PET-MAD-S 1.6 (machine-learned potential) run on orthorhombic SiC (Imm2, orthorhombic) finished: atomic volume = 10.6 Å³ per atom; vs lab value: SiC (R3m): volume = 10.33 Å³/atom (diffraction)
PET-OMat-S (machine-learned potential) run on orthorhombic VTiO4 (Cmmm, orthorhombic), -0.5% [001] uniaxial strain finished: atomic volume = 10.5 Å³ per atom
r2SCAN+D3(BJ)-ATM+SOC run on hexagonal GaHgS2 (P-6m2, hexagonal) finished: atomic volume = 25.1 Å³ per atom
PET-OMat-S (machine-learned potential) run on L12 Cu3Au (Pm-3m, cubic), biaxially strained by -1.6% in the (001) plane finished: atomic volume = 13.3 Å³ per atom; vs lab value: unstrained Cu3Au (Pm-3m): volume = 13.08 Å³/atom (diffraction)
GGA-PBEsol run on orthorhombic Au2FeMn (Pmmm, orthorhombic) finished: atomic volume = 14.9 Å³ per atom
Stillinger-Weber (force field) run on wurtzite ZnSe (P63mc), -2.4% biaxial strain in the (10-10) plane finished: atomic volume = 22.2 Å³ per atom; vs lab value: unstrained ZnSe (P63mc): volume = 22.39 Å³/atom (diffraction)
GGA-PBE run on monoclinic NaSb (P21/c, monoclinic), +3% [100] uniaxial strain finished: atomic volume = 30.7 Å³ per atom; vs lab value: unstrained NaSb (P21/c): volume = 29.80 Å³/atom (diffraction)
GGA-PBEsol run on monoclinic PdPt3GeSi3 (Pm, monoclinic) finished: atomic volume = 15.1 Å³ per atom
SevenNet-0 (machine-learned potential) run on monoclinic NiFeSi2 (P21, monoclinic), +2% [100] uniaxial strain finished: atomic volume = 11.3 Å³ per atom
r2SCAN meta-GGA run on cubic NbWSrCsO6 (F-43m, cubic) finished: atomic volume = 13.3 Å³ per atom
r2SCAN meta-GGA run on purple plague (Al2Au), +1% [111] uniaxial strain finished: atomic volume = 18.2 Å³ per atom; vs lab value: unstrained Al2Au (Fm-3m): volume = 18.00 Å³/atom (diffraction)
GGA-PBE run on DyTiCo11 (Imm2) finished: atomic volume = 12.4 Å³ per atom
MACE-MPA-0 (machine-learned potential) run on InGaS2 (P4/mmm) finished: atomic volume = 21.0 Å³ per atom
PET-OMat-S+D3(BJ) (machine-learned potential) run on tetragonal Ti2CaPbO6 (P4/mmm, tetragonal) finished: atomic volume = 11.9 Å³ per atom
GGA-PBEsol run on orthorhombic ZnSiO3 (Ibam, orthorhombic), -0.75% [100] uniaxial strain finished: atomic volume = 14.0 Å³ per atom; vs lab value: unstrained ZnSiO3 (C2/c): volume = 11.05 Å³/atom (diffraction)
TPSS run on cubic CO2 (Fd-3m, cubic) finished: atomic volume = 10.7 Å³ per atom; vs lab value: CO2 (Pa-3): volume = 14.82 Å³/atom (150 K, diffraction)
DFT-LDA run on gamma-AgI, initialized as B3 (zinc blende) finished: atomic volume = 32.2 Å³ per atom; vs lab value: volume = 34.31 Å³/atom (diffraction)
vdW-DF run on rhombohedral Rh2S3 (R-3c, rhombohedral) finished: atomic volume = 17.7 Å³ per atom; vs lab value: Rh2S3 (Pbcn): volume = 15.54 Å³/atom (diffraction)
SevenNet-0 (machine-learned potential) run on Hf3CoPd2Ge3 (Amm2) finished: atomic volume = 16.5 Å³ per atom
SevenNet-l3i5 (machine-learned potential) run on cubic CdY2S4 (Fd-3m, cubic), pressure: 1.5 GPa finished: atomic volume = 25.3 Å³ per atom
GGA-PBE run on Al4HfZrC5 (R3m), -1% biaxial strain in the (11-20) plane finished: atomic volume = 11.9 Å³ per atom
MACE-MPA-0 (machine-learned potential) run on Pb2HfRuO6 (I4mm) finished: atomic volume = 13.6 Å³ per atom
GGA-PBE run on Ti2VCN2 (P-3m1), -0.8% uniaxial strain along [0001] (remark: doubtful) finished: atomic volume = 9.4 Å³ per atom
EAM (force field) run on tetragonal Cu2TaZr (P4mm, tetragonal), pressure: 6 GPa finished: atomic volume = 14.7 Å³ per atom